DFT results

cubic perovskite NaNbO<sub>3</sub>
functional: PBEsol
arithmetic mean of the Voigt and Reuss shear moduli: 108.4 GPa
aggregate Young's modulus Y (VRH): 274.3 GPa
stiffness matrix element C11: 436.0 GPa
stiffness matrix element C12: 73.37 GPa
stiffness matrix element C44: 75.84 GPa

high cristobalite (SiO<sub>2</sub>)
functional: MACE-MPA-0+D3(BJ) (machine-learned potential)
arithmetic mean of the Voigt and Reuss shear moduli: 54.46 GPa
aggregate Young's modulus Y (VRH): 145.5 GPa
stiffness matrix element C11: 187.4 GPa
stiffness matrix element C12: 128.4 GPa
stiffness matrix element C44: 82.07 GPa
measured: SiO2 (amorphous): shear modulus = 31.1 GPa; SiO2 (amorphous, fused quartz): Young's modulus = 70 GPa

Li<sub>2</sub>AgIn [F-43m]
functional: PET-OMAD-S (machine-learned potential)
arithmetic mean of the Voigt and Reuss shear moduli: 18.77 GPa
aggregate Young's modulus Y (VRH): 49.94 GPa
stiffness matrix element C11: 57.79 GPa
stiffness matrix element C12: 44.49 GPa
stiffness matrix element C44: 36.40 GPa
isotropic Poisson ratio (VRH): 0.330

zinc-blende BP [F-43m]
functional: AM05
arithmetic mean of the Voigt and Reuss shear moduli: 158.0 GPa
aggregate Young's modulus Y (VRH): 359.2 GPa
stiffness matrix element C11: 333.2 GPa
stiffness matrix element C12: 80.36 GPa
stiffness matrix element C44: 183.5 GPa
measured: shear modulus = 136 GPa, Young's modulus = 362 GPa (polycrystal, nanoindentation), C11 = 315 GPa (zincblende), C12 = 100 GPa (zincblende, 298 K, Brillouin scattering), C44 = 160 GPa (293 K)